MACE-MPA-0 (machine-learned potential) gives Co5Pt4Ni (Pmmm) a G<sub>Hill</sub> of 110.0 GPa, a Young's modulus E in the Hill approximation of 285.1 GPa, a ν<sub>H</sub> of 0.296, a polycrystalline longitudinal sound velocity of 5.137 km/s, a transverse acoustic velocity v<sub>T</sub> in polycrystalline form of 2.763 km/s and a θ<sub>D</sub>^el of 389.9 K.
DFT-LDA gives C2H7N3S2 (P-1) a calculated smallest valence-to-conduction band gap at the same k-point of 1.426 eV.
DFT-LDA predicts that CsCl-type iron monosilicide ([001] axis strained by -1.5%, remaining dimensions unchanged) (remark: doubtful) has a mean Fermi speed of 1.816 10⁵ m/s.
DFT-LDA predicts that 1T-niobium diselenide (uniaxial strain ∥ [11-20]: -2.4%) has an average DOS within approximately ±0.2 eV of the Fermi level of 0.521 states/eV per atom, a mean Fermi speed of 5.397 10⁵ m/s, a strain-induced change in total energy of 5.831 meV/atom and a longitudinal stress in uniaxial tension (+) or compression (−) of -3.781 GPa.
r²SCAN predicts that hexagonal chromium disilicide (uniaxial strain ∥ [0001]: -0.5%) (remark: without LO-TO splitting) has a highest optical phonon frequency at Γ of 495 cm^-1. In the lab, CrSi2 (P6222) shows a highest zone-centre phonon of 456 cm⁻¹ (the highest Raman-active mode, at 295 K, by Raman spectroscopy, on a single crystal).
HSE gives Ga<sub>2</sub>AlIn<sub>2</sub>P<sub>4</sub>As (Cm) ([100] axis strained by +2.4%, remaining dimensions unchanged) a calculated E<sub>g</sub> of 1.70 eV.
DFT-LDA gives VTiSi (P4/nmm) a formation energy of -0.72 eV per atom.
r²SCAN gives Ag2ZnBr2I2 (P1) a formation energy of -0.71 eV per atom.